AlYIn2O6 (P3m1), at 9 GPa; DFT (PBEsol); calculated minimum direct band gap 2.095 eV
NbTaRuCo5 (Pmm2); LAK; D(E) averaged from about 0.2 eV below to about 0.2 eV above EF 0.666 states/eV per atom
olivine Mg2SiO4, +1.6% uniaxial strain along [100]; SevenNet-0 (machine-learned potential); average volume per atom 11 Å^3/atom [experiment: unstrained Mg2SiO4 (Pnma): volume = 10.37 Å³/atom (295 K, diffraction)]
Lu6AuCd (Pm-3), at 6 GPa; PW91; D(E) averaged from about 0.2 eV below to about 0.2 eV above EF 1.150 states/eV per atom
Cu (Fm-3m), +1.6% uniaxial strain along [111]; DFT-LDA; average volume per atom 11 Å^3/atom [experiment: unstrained Cu (Fm-3m): volume = 11.83 Å³/atom (diffraction)]
Tl2As2HfS6 (P-3); PET-MAD-S 1.6 (machine-learned potential); bulk modulus B0 31 GPa
GaAlN2 (Cm), Cm order with 50% unlike pairs; SevenNet-l3i5 (machine-learned potential); average volume per atom 11 Å^3/atom
AlBNP (P-6m2), -1.6% biaxial strain in the (0001) plane; HSE06@PBE; calculated minimum direct band gap 1.421 eV
CuGaSiO4 (Cc), +3% biaxial strain in the (001) plane, other dimensions held; optB88-vdW; calculated bandgap energy 0.7 eV
GaAl5P6 (Cm); DFT (PBEsol); hole effective mass (harmonic mean over directions) 0.316 m_e
NaCl-type TlBr; DFT (PBE); average volume per atom 39 Å^3/atom [experiment: TlBr (Pm-3m): volume = 31.52 Å³/atom (diffraction)]
ordered Ge0.5Sn0.5PbC (Imm2); PET-MAD-S 1.6 (machine-learned potential) (remark: without LO-TO splitting); top zone-centre optical mode 534 cm-1
ordered Hf0.5Zr0.5N (P4/mmm), +1.6% biaxial strain in the (001) plane; PW91; average volume per atom 12 Å^3/atom
AuLi2AsTe4 (P-42m), -1.6% biaxial strain in the (110) plane; PBE+D4; D(E) averaged from about 0.2 eV below to about 0.2 eV above EF 0.466 states/eV per atom; energy relative to the unstrained structure 1.047 meV/atom; half-trace of the in-plane stress tensor (compression negative) -0.271 GPa
Zn2SSe (Amm2); HSE03; calculated bandgap energy 0.4 eV
4H-SiC (P63mc), +2.4% uniaxial strain along [1-100]; Vashishta (force field); energy relative to the unstrained structure 5.901 meV/atom; uniaxial tensile stress (negative in compression) 7.540 GPa